Simulation summary

FeCoNi₂B₂ (Fmm2, no. 42), -2.4% strain applied along the [010] axis | GGA-PBEsol | magnetic moment: 0.39 μB/atom
monoclinic HfO2 (P21/c) | mBJ | calculated band gap: 5.56 eV [experiment: band gap = 5.9 eV]
RbCsCuBr₄ (I-4m2, no. 119) | GGA-PBEsol | formation energy: -1.17 eV/atom
simple cubic Sn, under 1 GPa pressure | GGA-PBEsol (remark: doubtful) | density of states within about 0.2 eV of the Fermi level: 0.588 states/eV per atom | mean Fermi velocity: 13.23 10⁵ m/s
TaW2Mo (P2/m), -2% uniaxial strain along [010] | GGA-PBE | density of states within about 0.2 eV of the Fermi level: 0.383 states/eV per atom | mean Fermi velocity: 7.479 10⁵ m/s | energy relative to the unstrained cell: 6.155 meV/atom | uniaxial stress, positive in tension: -6.164 GPa
MgCo6Ge6 (P6/mmm), +2.4% uniaxial strain along [11-20] | r²SCAN | density of states within about 0.4 eV of the Fermi level: 0.469 states/eV per atom | energy relative to the unstrained cell: 5.629 meV/atom | uniaxial stress, positive in tension: 5.953 GPa
VSClBr (Imm2, no. 44) | rSCAN | density of states within about 0.2 eV of the Fermi level: 0.250 states/eV per atom | mean Fermi velocity: 1.797 10⁵ m/s | spin polarisation near the Fermi level: 97.62 % | largest spin moment on one atom: 1.543 μB
Sr2HfTiO6 (I4/m) | GGA-PBEsol | lowest optical phonon at the zone centre (negative if imaginary): -26.49 cm⁻¹ | mean electronic relative permittivity: 5.251 | long-wavelength refractive index (mean over directions): 2.292 | birefringence (extraordinary less ordinary index): 0.020
cubic CsTlCl₃ (Fm-3m, no. 225), -1.5% strain applied along the [111] axis | PBEsol+D3 | calculated smallest direct gap: 1.121 eV
ScNi₅ (P6/mmm, no. 191), ε_biax = +2.4% in the (10-10) plane | r²SCAN | calculated band gap: 0.00 eV
cubic perovskite YAlO₃ | GGA-PBE | volume: 10.2 Å³/atom [experiment: YAlO3 (P63/mmc): volume = 12.34 Å³/atom (diffraction)]
RuFe₂Pd (P4/mmm, no. 123), -1.6% strain applied along the [100] axis | GGA-PBEsol (remark: doubtful) | volume: 12.9 Å³/atom